Task: estimate the PBEsol result for LaRu2Si2 (I4/mmm).
Answer: electronic density of states near the Fermi level (within about 0.2 eV) 0.439 states/eV per atom

Q: What does r2SCAN+D3(BJ) give for Se2 Sn1 Te2 Zr1 (P3̄m1)?
A: The electronic density of states near the Fermi level (within about 0.2 eV) is 0.244 states/eV per atom.

Q: What does r2SCAN give for Cu3 Sb1 Te4 (C2/m)?
A: The electronic density of states near the Fermi level (within about 0.2 eV) is 0.393 states/eV per atom.

Task: estimate the r2SCAN+D3(BJ) result for Hf2 S5 Sn1 Te1 (P3m1).
Answer: electronic density of states near the Fermi level (within about 0.2 eV) 0.261 states/eV per atom

Task: estimate the HSE03 result for Ta₃Ru intermetallic (Pm3̄n).
Answer: electronic density of states near the Fermi level (within about 0.2 eV) 0.532 states/eV per atom

Task: estimate the r2SCAN+rVV10 result for Ni₂AgCu₅ intermetallic (Pmm2) (-3% [100] uniaxial strain).
Answer: electronic density of states near the Fermi level (within about 0.2 eV) 0.486 states/eV per atom

Task: estimate the rMS-RPBEl result for FeCoPtNi intermetallic (Pmmm).
Answer: electronic density of states near the Fermi level (within about 0.2 eV) 0.433 states/eV per atom, mean magnitude of the group velocity on the Fermi surface 4.837 10⁵ m/s, spin polarisation of the electronic states near the Fermi level -17.93 % and maximum spin magnetic moment on a single atom 3.030 μB

Q: What does HSE06+D3(BJ) give for Nb1 S1 Se2 Te3 Zr2 (Cm)?
A: The electronic density of states near the Fermi level (within about 0.2 eV) is 0.306 states/eV per atom.

Q: What does r2SCAN give for Ti₃PtB₄ (titanium platinum boride) (Pmmm)?
A: The electronic density of states near the Fermi level (within about 0.2 eV) is 0.296 states/eV per atom.

Q: What does HSE06 give for NiZnAs (nickel zinc arsenide) (F4̄3m)?
A: The electronic density of states near the Fermi level (within about 0.2 eV) is 0.324 states/eV per atom and the mean magnitude of the group velocity on the Fermi surface is 9.206 10⁵ m/s.

Q: What does HSE06 give for TiPd intermetallic (P4/nmm)?
A: The electronic density of states near the Fermi level (within about 0.2 eV) is 0.531 states/eV per atom and the mean magnitude of the group velocity on the Fermi surface is 4.530 10⁵ m/s.

Q: What does HSE06 give for Mg4Li3Ge (R-3m) (on the lattice of Mg4Ag3Ge)?
A: The electronic density of states near the Fermi level (within about 0.2 eV) is 0.248 states/eV per atom.

Task: estimate the BEEF-vdW result for Ru4IrCo (P3m1) (-0.8% uniaxial strain along [11-20]).
Answer: electronic density of states near the Fermi level (within about 0.2 eV) 0.984 states/eV per atom, spin polarisation of the electronic states near the Fermi level -1.86 %, maximum spin magnetic moment on a single atom 1.489 μB, energy relative to the unstrained structure 1.325 meV per atom and uniaxial stress (+ tensile, − compressive) -3.736 GPa

Task: estimate the HISS result for Ba₂Li₆In intermetallic (P3̄m1) (-1.5% [0001] uniaxial strain) (remark: doubtful: the k-mesh, or the interpolation on it, may be too coarse).
Answer: electronic density of states near the Fermi level (within about 0.2 eV) 0.492 states/eV per atom, energy relative to the unstrained structure 0.373 meV per atom and uniaxial stress (+ tensile, − compressive) -0.125 GPa

Task: estimate the optB86b-vdW result for B1 Ga1 Sb2 (R3m) (at the lattice parameters of InBSb₂).
Answer: electronic density of states near the Fermi level (within about 0.2 eV) 0.115 states/eV per atom

Q: What does AM05 give for PdSn₄ intermetallic (Ccce) (+2% [100] uniaxial strain) (remark: doubtful)?
A: The electronic density of states near the Fermi level (within about 0.2 eV) is 0.415 states/eV per atom.

Task: estimate the SCAN result for Be₄OsGe (beryllium osmium germanide) (F4̄3m).
Answer: electronic density of states near the Fermi level (within about 0.2 eV) 0.144 states/eV per atom

Q: What does rev-vdW-DF2 give for HfZrSe6 (Pm)?
A: The electronic density of states near the Fermi level (within about 0.2 eV) is 0.104 states/eV per atom.

Q: What does HSE06 give for Mo₃Sb (molybdenum antimonide) (Pm3̄n)?
A: The electronic density of states near the Fermi level (within about 0.2 eV) is 0.394 states/eV per atom.

Task: estimate the PBEsol result for H2 O5 V2 (C2/m) (+2.4% equibiaxial strain in (001)).
Answer: electronic density of states near the Fermi level (within about 0.2 eV) 0.348 states/eV per atom, spin polarisation of the electronic states near the Fermi level 99.34 %, maximum spin magnetic moment on a single atom 1.012 μB, energy relative to the unstrained structure 8.839 meV per atom and mean in-plane stress (negative in compression) 6.612 GPa

Q: What does PBEsol give for Nb₂V₂C₃ (niobium vanadium carbide) (C2/m)?
A: The electronic density of states near the Fermi level (within about 0.2 eV) is 0.518 states/eV per atom, the Voigt–Reuss–Hill shear modulus is 147.5 GPa, the Young's modulus E in the Hill approximation is 367.4 GPa, the ν_VRH is 0.245, the longitudinal sound velocity v_l (polycrystalline) is 7.975 km s⁻¹ and the S-wave velocity of the polycrystalline material is 4.634 km s⁻¹.

Task: estimate the optPBE-vdW result for NiAuPd3Al (P-6m2).
Answer: electronic density of states near the Fermi level (within about 0.2 eV) 0.497 states/eV per atom

Q: What does optB86b-vdW+SOC give for MgLa₃Ce₃Sn intermetallic (P4̄m2) (+3% equibiaxial strain in (110))?
A: The electronic density of states near the Fermi level (within about 0.2 eV) is 2.977 states/eV per atom, the maximum spin magnetic moment on a single atom is 0.880 μB and the maximum absolute local orbital moment is 0.402 μB.

Q: What does r2SCAN give for WC (tungsten carbide) (P6₃/mmc)?
A: The electronic density of states near the Fermi level (within about 0.2 eV) is 0.276 states/eV per atom, the Voigt–Reuss–Hill shear modulus is 252.8 GPa, the Young's modulus E in the Hill approximation is 624.6 GPa, the relative energy E_rel vs. the WC-type polymorph is 236.2 meV per atom, the ν_VRH is 0.235 and the longitudinal sound velocity v_l (polycrystalline) is 6.879 km s⁻¹.
In experiments on WC (P-6m2), the shear modulus is 262 GPa (298 K), the Young's modulus is 700 GPa (approximate) and the longitudinal speed of sound is 7.18 km/s (ceramic, 98.5% dense, sound velocity measurement). In experiments on WC (hexagonal, P-6m2), the Poisson's ratio is 0.22.